Computed values

We ran rev-vdW-DF2 on NbWS4 in Pm and found that its volume per atom is 18.4 Å³ per atom.

When Cs4Ag2SbBi in Amm2 is calculated with r²SCAN+rVV10, the theoretical energy band gap is 1.20 eV.

When AlIn3P2AsSb in Pmm2 is calculated with BLYP, the volume per atom is 29.7 Å³ per atom.

In experiments on BN (cubic, F-43m), the electron affinity is -0.3 eV. We ran DFT (r2SCAN) on a two-dimensional crystal of BN in P-6m2 (2L) (remark: doubtful) and found that its electron affinity is 1.02 eV.

We ran DFT (PBEsol) on NaAgSc2Te3Se in P4/mmm and found that its formation energy from the elements is -0.90 eV/atom.

When Nb replacing W in WMoS3Te in P3m1 (-1.5% biaxial strain in the (0001) plane (indexed on the ordered cell), 1 in 4) is calculated with HSEsol (remark: doubtful), the total spin moment per cell is 0.500 μB and the highest spin magnetic moment among all atomic sites is 0.087 μB.

Experiment gives FeTe (P4/nmm) a work function of 4.43 eV (film, 10 layers, (001) face, UPS). When the (10-10) facet of NiAs-type FeTe (3.6 Å thick film) is calculated with DFT (LDA), the vacuum work function is 4.69 eV.

In the lab, Sb (R-3m) shows a volume of 29.96 Å³/atom (4 K, diffraction). When rhombohedral Sb in R-3m is calculated with DFT (PBEsol), the volume per atom is 29.6 Å³ per atom.